Simulation summary

MGGAC predicts that Al2 S2 Se3 (Cm, no. 8) (under uniaxial strain of +2% in the [010] direction) has a hole conductivity effective mass (directional harmonic mean) of 1.322 m0. rVV10 predicts that C₆H₁₄N₄O₄Te₂ (P-1, no. 2) has a mean atomic volume of 11.6 Å³/atom. PBEsol predicts that ordered ZnVSe₁.₅S₁.₅ (Pm, no. 6) (remark: doubtful: it relaxed to a cell whose proportions differ from the given one's by over 8%) has a formation energy per atom of -0.65 eV per atom. r²SCAN+rVV10 gives Sb2 Sn2 Te5 (P-3m1, no. 164) a cell length a of 4.370 Å, a lattice parameter c of 17.68 Å, a density ρ of 6.354 g/cm3 and an avg. NN distance rNN of 3.081 Å. LDA gives VFe₃ intermetallic (Pm-3m, no. 221) an incompressibility of 303 GPa. MACE-MPA-0 (machine-learned potential) predicts that As4 Ga7 P3 (R3m, no. 160) has a mean atomic volume of 22.4 Å³/atom. rVV10 predicts that C1 Cl6 Ga4 O1 (R3m, no. 160) has an electron effective mass of 1.55 m0. SOGGA predicts that CoNi₅Cu₄ intermetallic (P4/mmm, no. 123) has a formation energy per atom of 0.03 eV per atom. HSE06 predicts that La1 O6 Pt1 Sb1 (P312, no. 149) has a cell length a of 5.260 Å, a lattice parameter c of 5.201 Å, a density ρ of 7.352 g/cm3 and an avg. NN distance rNN of 2.044 Å. r²SCAN+D3(BJ) predicts that S1 Sb2 Te2 (P2/m, no. 10) has a calculated Eg^dir of 0.355 eV. PET-MAD-S 1.6 (machine-learned potential) predicts that K2CdZnF6 (Fm-3m) has a vL (polycrystal) of 5.202 km/s, a polycrystalline transverse sound velocity of 2.629 km/s and an elastic Debye temperature θD of 356.7 K. PBEsol predicts that rubidium scandium hafnium oxide (RbScHf₂O₆) (P4/mmm, no. 123) has an electron effective mass of 0.73 m0. SCAN gives Cd2 Pb1 Se2 Te1 (P3m1, no. 156) an electron effective mass of 0.19 m0. PBEsol predicts that ordered Ga₂Si₀.₇₅Ge₀.₂₅O (C2, no. 5) has a density of states within about 0.4 eV of the Fermi energy of 0.111 states/eV per atom. HSE06 gives NbCu₂ intermetallic (P6/mmm, no. 191) a density of states within about 0.2 eV of the Fermi energy of 0.216 states/eV per atom, a Fermi-surface average of vF of 6.548 10⁵ m/s, a Voigt–Reuss–Hill shear modulus of 89.25 GPa, a modulus of elasticity (Hill average) of 228.1 GPa, a second-order elastic constant C11 of 307.6 GPa and a second-order elastic constant C12 of 104.8 GPa. r2SCAN predicts that CeTeF (P63/mmc) has a density of states within about 0.2 eV of the Fermi energy of 1.826 states/eV per atom, a near-EF spin polarization of 100 % and a max. atomic spin moment ms of 0.987 μB. PBEsol predicts that RbHgTlCl6 (P312) has a lowest ω_opt(Γ) (< 0 if imaginary) of 30.52 cm-1, a ⟨ε∞⟩ of 3.204 and a direction-averaged n(0) of 1.790. r2SCAN gives Be1 N2 O1 Zn3 (P4/mmm, no. 123) a calculated band gap of 0.00 eV. GW (G0W0 from r²SCAN) predicts that ordered Zr₀.₅Ti₀.₅O₂ (P-42₁m, no. 113) (under uniaxial strain of +2% in the [001] direction) has a calculated Eg^dir of 3.929 eV. In the lab, unstrained Zr0.5Ti0.5O2 (alloy, Pbcn) shows a band gap of 3.65 eV (diffuse reflectance at room temperature). SOGGA11 gives Hg2 S2 Se1 Zn1 (Cmc2₁, no. 36) an electron effective mass of 0.10 m0. PBEsol gives FeNbGe2 (Pmmn) (spins up-up-down-down) a calculated band gap of 0.00 eV. MACE-MPA-0 (machine-learned potential) predicts that lanthanum ruthenium nitride (LaRuN₂) (P3₁21, no. 152) has a second-order elastic constant C44 of 36.17 GPa, a νH of 0.348, a vL (polycrystal) of 4.338 km/s, a polycrystalline transverse sound velocity of 2.092 km/s and an elastic Debye temperature θD of 280.6 K. sX-LDA predicts that As1 I1 Te1 (P3m1, no. 156) has a calculated Eg^dir of 1.336 eV. CAM-B3LYP predicts that Ag1 C1 N1 S1 (C2/c, no. 15) ([100], [010] shear strain component = +2.25%) has a calculated band gap of 6.49 eV. In the lab, Ag1 C1 N1 S1 (C2/c) shows a band gap of 3.4 eV (powder, nanostructure, diffuse reflectance).